monoclinic Ge1 Mg1 P4 Sc2 (space group Pm) by r2SCAN+rVV10 => volume 20.2 Å³ per atom
ZnBeSiO4 (space group R3) by DFT-HSE06 => formation energy -2.53 eV per atom
Ba2PF (space group Pbca) by DFT-r2SCAN => formation energy -2.34 eV per atom
Sr7Fe2Al2Ti4As2O17 (space group I4/mmm) by DFT-r2SCAN => volume 13.0 Å³ per atom
monoclinic Al₂O₃ (aluminum oxide) (space group C2/m) by DFT-r2SCAN => volume 10.7 Å³ per atom [observed: volume = 9.37 Å³/atom (diffraction)]
rhombohedral ordered BaTe₀.₂S₀.₈ (space group R3̄m) by r2SCAN+rVV10 => formation energy -2.36 eV per atom
cubic Bi1 Sn1 (space group Fm3̄m) by r2SCAN+rVV10 => formation energy 0.07 eV per atom
triclinic Al1 Ca3 O12 Ti3 Y1 (space group P1) by B3LYP => volume 11.1 Å³ per atom
orthorhombic Co6 In1 N3 (space group Pmmm) by DFT-r2SCAN => density 7.65 g/cm³, energy above competing phases 172 meV/atom, cohesive energy 4.36 eV/atom, states at Fermi level 0.60 per eV per atom
monoclinic Mg1 Rh1 (space group P2₁), nonmagnetic calculation by DFT-r2SCAN => volume 15.9 Å³ per atom [observed: Mg1 Rh1 (Pm-3m): volume = 14.88 Å³/atom (diffraction)]
PmP2O6Br (space group Pbcm) by r2SCAN+rVV10 (remark: 4f moments left out) => net magnetic moment 0.00 μB per atom
orthorhombic As1 Au1 Na2 (space group Cmcm) by r2SCAN+rVV10 => formation energy -0.56 eV per atom
monoclinic O6 Ru1 Si2 (space group P2₁) by DFT-r2SCAN => formation energy -2.35 eV per atom
cubic ZnGeAs₂ (zinc germanium arsenide) (space group F4̄3m) by r2SCAN+rVV10 => density 5.31 g/cm³, energy above competing phases 83 meV/atom, cohesive energy 3.10 eV/atom, states at Fermi level 0.19 per eV per atom [observed: ZnGeAs2 (I-42d): density = 5.26 g/cm³ (298 K, pycnometry)]
monoclinic Al2 Ge1 Mg1 N4 (space group Pc) by DFT-r2SCAN => volume 11.0 Å³ per atom
monoclinic Ba1 Cs3 In1 Sn3 (space group C2/c) by DFT-HSE06 => calculated band gap 0.47 eV
SnIrO4 (space group Pmmm) by r2SCAN+rVV10 => density 9.22 g/cm³, cohesive energy 5.18 eV/atom, states at Fermi level 0.251 per eV per atom
trigonal Bi1 In2 O6 Y1 (space group P31m) by r2SCAN+rVV10 => volume 14.4 Å³ per atom
orthorhombic F1 Te1 V1 (space group Cmc2₁) by r2SCAN+rVV10 => calculated band gap 0.44 eV
half-Heusler TiIrAs (331) surface by DFT-PBEsol (remark: may be polar) => surface energy 2.02 J/m²
RuO4 (space group I-43m) by DFT-r2SCAN => density 3.05 g/cm³, cohesive energy 4.20 eV/atom [observed: RuO4 (orthorhombic): density = 3.29 g/cm³ (294 K)]
orthorhombic Fe1 Pd2 Se2 (space group Ibam) by DFT-PBEsol => largest atomic moment 0.71 μB, magnetisation 0.00 T, size of the spin polarisation at Fermi level 0.00 %, lead of parallel spins over the best other order -6 meV per magnetic atom
orthorhombic Ni2 Y1 (space group Cmcm) by DFT-r2SCAN => formation energy -0.33 eV per atom
tetragonal In1 Nb1 Te3 (space group P4/nmm) by r2SCAN+rVV10 => formation energy -0.26 eV per atom
tavorite lithium vanadium fluorophosphate by r2SCAN+U => calculated band gap with all the Li removed 1.26 eV
tetragonal In1 Ta1 V2 (space group P4/mmm) by DFT-r2SCAN => largest atomic moment 2.15 μB, magnetisation 0.00 T, size of the spin polarisation at Fermi level 0.00 %, lead of parallel spins over the best other order -206 meV per magnetic atom
monoclinic Mg1 O2 V1 (space group C2/m) by r2SCAN+U => formation energy -2.58 eV per atom
tetragonal As2 Cu1 Li1 Mn2 (space group P4/nmm) by DFT-r2SCAN => volume 17.3 Å³ per atom
WAsO4 (space group P1) by r2SCAN+rVV10 => density 5.98 g/cm³, energy above competing phases 36 meV/atom, cohesive energy 5.69 eV/atom
triclinic Ga1 Ni1 O3 (space group P1̄) by r2SCAN+U => density 5.78 g/cm³, energy above competing phases 107 meV/atom
Ti4RuGe (space group P21/m) by DFT-r2SCAN (remark: the magnetic order is undecided) => net magnetic moment 0.00 μB per atom
cubic Fe₃Al (triiron aluminide) (space group Pm3̄n) by revTPSS => formation energy -0.10 eV per atom [observed: Fe3Al (Fm-3m): formation enthalpy = -78 kJ/mol, or -0.202 eV/atom (assessed experimental data)]